DFT results

1. PtCo3Al4 (P4/mmm): SevenNet-l3i5 (machine-learned potential) isotropic shear modulus μ (Hill approximation) 60.73 GPa, E_VRH 164.1 GPa, C11 231.1 GPa, C12 153.8 GPa, C13 161.3 GPa, C33 234.2 GPa
2. Sc2AlN3 (I4/mmm), (110) surface, 11.0 Å film: rev-vdW-DF2 (remark: doubtful: it includes the strain energy of another functional's geometry) γ_surf 1.29 J m-2
3. trigonal tellurium(0001) surface (P3121), d_slab = 11.9 Å: DFT-PBE WF 5.36 eV; vs lab value: Te (P3121): work function 4.8 eV (approximate value)
4. Sr2NCl (R-3m), In substituting for Sr, 1 in 14: r2SCAN+rVV10 total spin moment per cell 1 Bohr magnetons, maximum spin magnetic moment on a single atom 0.220 Bohr magnetons
5. Li3Al2 (R-3m), (0001) surface, 18.8 Å film: DFT-PBE mean density of states in a window of roughly ±0.2 eV centred on E_F 0.387 states/eV per atom
6. TiVC2 (P4/mmm): DFT-PBEsol Debye temperature derived from elastic moduli 976.1 K
7. Pb4Te3Se, sheet: PBE0@PBE (remark: doubtful) IP 5.01 eV
8. WTiO4(1 0 0) surface (I-4m2), d_slab = 5.9 Å: DFT (LDA) WF 4.62 eV
9. calcium nitride hydride (Ca2NH) (P-3m1), (10-10) face, d_slab = 6.0 Å: DFT-PBEsol film thickness t from the outermost nuclear positions 4.444 Å, minimum interatomic distance 2.398 Å
10. Cd3Hg3Se2Te4 (P3m1), In substitutional on Cd (In_Cd) (next to 3 Se and 1 Te), 1 in every 9 substituted: DFT-PBEsol unit-cell edge length a 4.526 Å, lattice parameter c 22.02 Å, avg. dopant–NN distance (4 neighbors) 2.786 Å, relative change in volume per atom 0.818 %
11. TaW (Cmmm), (100) surface, 9.6 Å film: DFT-PBEsol γ_surf 3.81 J m-2
12. Si7Ge (R3), P substitutional on Ge (P_Ge), 1 in every 4 substituted: DFT (r2SCAN) unit-cell edge length a 9.407 Å, lattice parameter c 5.763 Å, avg. dopant–NN distance (4 neighbors) 2.351 Å, relative change in volume per atom -1.059 %
13. CdMgSSe (P3m1), (11-20) surface, 4.2 Å film: DFT-PBEsol IP 6.37 eV
14. clausthalite (lead selenide), neutral Se vacancy (V_Se), 32-atom host supercell: DFT-PBE (remark: doubtful: the moment doesn't fit the electron count, so bands are partly filled on this k-mesh) total spin moment per cell 0.748 Bohr magnetons, maximum spin magnetic moment on a single atom 0.031 Bohr magnetons
15. bismuth tellurochloride (BiTeCl) (P63mc), freestanding sheet, 3-layer stack: RPBE+D3 theoretical minimum vertical band gap 0.384 eV; vs lab value: BiTeCl (P63mc): band gap 0.77 eV (an absorption edge that doping may raise slightly, at 5 K, by infrared transmission, on thin flakes)
16. Au3In2Ga4 (P-3m1): DFT-PBEsol unit-cell edge length a 4.431 Å, lattice parameter c 10.78 Å
17. alpha-bismuth ferrite, neutral Fe vacancy (V_Fe), 30-atom host supercell: DFT (r2SCAN) average nearest-neighbor outward relaxation at the defect site 0.192 Å, maximum atomic displacement in the host lattice 0.269 Å
18. PdNiSi2 (Pmm2), (110) surface, 4.6 Å film: DFT (r2SCAN) mean NN distance 2.335 Å, film thickness t from the outermost nuclear positions 2.603 Å, minimum interatomic distance 2.262 Å
19. HfSn3O8 (C2/m): hybrid DFT (HSE06) theoretical E_gap 3.70 eV
20. W2SSe3 (C2/m), freestanding sheet, 2-layer stack: HSE06@PBE EA 3.57 eV
21. alumotantite (aluminum tantalate), (0 1 0) face, d_slab = 5.6 Å: DFT-PBE (remark: doubtful: it includes the strain energy of another functional's geometry) γ_surf 0.75 J m-2
22. 2H-tungsten ditelluride, freestanding sheet, 1L nanosheet: optB86b-vdW EA 3.73 eV
23. Sc3AlN4(11-20) surface (R-3m), d_slab = 4.6 Å: DFT (r2SCAN) γ_surf 3.19 J m-2
24. TaTi2Se6 (C2/m): rVV10 volume 22.7 Å³ per atom
25. WMoSe3Te (P3m1), As substitutional on Te (As_Te), 1 in every 4 substituted: LAK (remark: doubtful: it includes the strain energy of another functional's geometry) ΔE_sub 0.40 eV
26. tetragonal scheelite BiVO4 (I41/a): PBE0 theoretical widest band gap in the vicinity of the Fermi level 3.986 eV, theoretical E_gap (HOMO-LUMO) 3.986 eV
27. HfZr3Se8 (P-3m1): rev-vdW-DF2 (remark: doubtful: the gap is so narrow that the bands may be crossed or inverted) theoretical minimum vertical band gap 0.241 eV
28. potarite (PdHg) (P4/mmm): DFT-PBEsol unit-cell edge length a 3.034 Å, lattice parameter c 3.711 Å; vs lab value: a = 3.02, c = 3.706 Å (potarite, tetragonal)
29. Mg3ZnO4 (P-42m), neutral Zn vacancy (V_Zn), (001)-oriented, in-plane biaxial strain of -1%, supercell size 32 atoms: PBEsol+U total spin moment per cell 2 Bohr magnetons, maximum spin magnetic moment on a single atom 0.333 Bohr magnetons
30. InGaAlAs3(11-20) surface (P3m1), d_slab = 4.2 Å: DFT-PBEsol (remark: doubtful: it includes the strain energy of another functional's geometry) γ_surf 0.56 J m-2
31. SnGeSeTe (Pm): rVV10 formation energy from the elements -0.25 eV atom⁻¹
32. ZrGeSi4N8 (Pm): rev-vdW-DF2 average electron effective mass 0.76 m₀